Computed values

compound; symmetry; system; theory; remark; result; experimental value
Al₄NP₂As; Pm; -; GFN1-xTB (tight binding); -; "GH 34.13 GPa; E_VRH 88.30 GPa; VRH Poisson's ratio 0.294; HV (empirical estimate) 5.153 GPa; longitudinal wave speed cL in a polycrystal 6.433 km s⁻¹; speed of sound (shear waves, polycrystal) 3.477 km s⁻¹"; -
AlInPSb; R3m; -; vdW-DF-C09; -; near-Fermi-level density of states (DOS, window half-width ≈ 0.2 eV) 0.051 states/eV per atom; -
CuPdTa; P-6m2; -; HSE06 hybrid DFT; -; "near-Fermi-level density of states (DOS, window half-width ≈ 0.2 eV) 0.566 states/eV per atom; mean magnitude of the group velocity on the Fermi surface 6.098 10⁵ m/s; GH 63.49 GPa; E_VRH 172.3 GPa; second-order elastic constant C11 311.9 GPa; second-order elastic constant C12 181.1 GPa"; -
In₄PAs₃; I-42m; -; GGA-PBEsol; -; "GH 27.81 GPa; E_VRH 71.96 GPa; second-order elastic constant C11 82.32 GPa; second-order elastic constant C12 46.12 GPa; second-order elastic constant C13 46.13 GPa; second-order elastic constant C33 81.92 GPa"; -
cubic perovskite KTO; -; -; r2SCAN meta-GGA; -; minimum optical phonon frequency ω_min at the Γ point (imaginary modes negative) -26.57 cm-1; -
NiPtMo₂; Pmm2; fixed Mo₂PtAg cell; HSE12s; -; "near-Fermi-level density of states (DOS, window half-width ≈ 0.2 eV) 0.560 states/eV per atom; mean magnitude of the group velocity on the Fermi surface 4.526 10⁵ m/s"; -
gallium nitride (GaN); -; -; PET-OMat-S (machine-learned potential); -; atomic volume 11.8 Å³ per atom; volume 11.52 Å³/atom (diffraction)
Cu3AsS4; P-43m; -; HISS; doubtful; calculated band-gap energy 0.96 eV; Cu3AsS4 (phase not stated): band gap 1.24 eV (298 K)
CuRhTe₄; P2/m; uniaxial strain ε = -0.8% along [100]; HSE06 hybrid DFT; -; atomic volume 25.3 Å³ per atom; -
RhMgSi; P-62m; -; DFT-LDA; -; near-Fermi-level density of states (DOS, window half-width ≈ 0.2 eV) 0.348 states/eV per atom; -
Sn3S2Se4; P3m1; -; SevenNet-l3i5+D3(BJ) (machine-learned potential); without LO-TO splitting; highest-frequency Γ mode without LO–TO splitting 298 cm-1; -
Sb₄S₅; P2₁; under 1 GPa; rVV10; without LO-TO splitting; highest-frequency Γ mode without LO–TO splitting 325 cm-1; -
Ti4GeSiC2; P-6m2; -; r2SCAN meta-GGA; -; near-Fermi-level density of states (DOS, window half-width ≈ 0.2 eV) 0.379 states/eV per atom; -
Sn₂GaCuBa; I4mm; fixed BaPtGaSn₂ cell; r2SCAN meta-GGA; -; "phonon-induced electrical resistivity parallel to the basal plane at room temperature 13.78 μΩ-cm; phonon-limited electrical resistivity ρc at room temperature 33.77 μΩ-cm; electron-phonon coupling strength λ 0.399; electron mean free path λ (300 K) 10.03 nm"; -
InAg₂; Cmcm; -; HSE06 hybrid DFT; -; atomic volume 19.3 Å³ per atom; -
GaIn₂Sc₂N₅; R-3m; -; HSE06 hybrid DFT; -; calculated band-gap energy 2.81 eV; -
La₂SrBaF₁₀; C2; -; r2SCAN meta-GGA; -; "calculated density 5.204 g/cc; ⟨dNN⟩ 2.443 Å; lattice parameter along the a axis 4.453 Å; b-axis length 16.51 Å; lattice constant c 6.022 Å; ∠(a, c) of the conventional cell 92.69 °"; -
VTiCN; R3m; -; vdW-DF2; -; calculated band-gap energy 0.00 eV; -
Ba₃SSe₂; P-3m1; -; MACE-MPA-0+D3(BJ) (machine-learned potential); -; "second-order elastic constant C44 32.51 GPa; VRH Poisson's ratio 0.260; longitudinal wave speed cL in a polycrystal 4.045 km s⁻¹; speed of sound (shear waves, polycrystal) 2.303 km s⁻¹; Debye temperature (elastic) 233.2 K"; -
TaNb3Au2; Amm2; -; DFT-LDA; doubtful: it includes the strain energy of another functional's geometry; formation enthalpy -0.14 eV per atom; -
Mg₃RbCs₂H₉; R-3m; uniaxial strain ε = -3% along [11-20]; GGA-PBEsol; -; "strain energy 2.195 meV per atom; uniaxial tensile stress (negative in compression) -1.530 GPa"; -
Sc2InN3; P-3m1; at 8 GPa; r2SCAN meta-GGA; without LO-TO splitting; highest-frequency Γ mode without LO–TO splitting 659 cm-1; -
Al₂Ga₂BN₅; Imm2; -; vdW-DF-C09; doubtful: it includes the strain energy of another functional's geometry; formation enthalpy -1.13 eV per atom; -
cadmium cyanamide (CdCN₂); I-4m2; -; TM; -; calculated band-gap energy 1.91 eV; -
CaF2; Fm-3m; +3.38% shear strain between [110] and [001]; HSE06 hybrid DFT; without LO-TO splitting; highest-frequency Γ mode without LO–TO splitting 322 cm-1; unstrained CaF2 (fluorite, Fm-3m): highest zone-centre phonon 323 cm⁻¹ (single crystal, 300 K, Raman spectroscopy)
LiICl₂; P6₃/mmc; -; HSE06 hybrid DFT; -; calculated band-gap energy 1.92 eV; -
ditantalum silicide (Ta₂Si); P4/nmm; -; r2SCAN meta-GGA; -; "calculated density 13.13 g/cc; ⟨dNN⟩ 2.607 Å; lattice parameter along the a axis 3.727 Å; lattice constant c 7.102 Å; first-shell ⟨d⟩ at the Ta site 2.672 Å"; Ta2Si (tetragonal, I4/mcm): density 13.54 g/cm³ (X-ray density)
K2NiF4-type barium orthostannate; -; +0.8% (001) biaxial strain; HSE06+BSE; -; refractive index n at 589 nm with electron-hole interaction 2.141; -
ZnCd₆Se₇; R3m; -; Stillinger-Weber (force field); -; "second-order elastic constant C44 26.83 GPa; VRH Poisson's ratio 0.267; longitudinal wave speed cL in a polycrystal 4.105 km s⁻¹; speed of sound (shear waves, polycrystal) 2.314 km s⁻¹; Debye temperature (elastic) 255.8 K"; -
Lu₂MgSiO₆; I4/m; -; HSE06 hybrid DFT; -; calculated minimum vertical band gap 5.681 eV; -
RuMo₂Ti; Immm; fixed TiV₂Ru cell; HSE06 hybrid DFT; -; "near-Fermi-level density of states (DOS, window half-width ≈ 0.2 eV) 0.460 states/eV per atom; mean magnitude of the group velocity on the Fermi surface 7.522 10⁵ m/s"; -
InCoMn₂; P4mm; -; r2SCAN meta-GGA; doubtful: a reported test of magnetic order or of stability may not show what is said of it; maximum site-projected spin moment 3.768 μB; -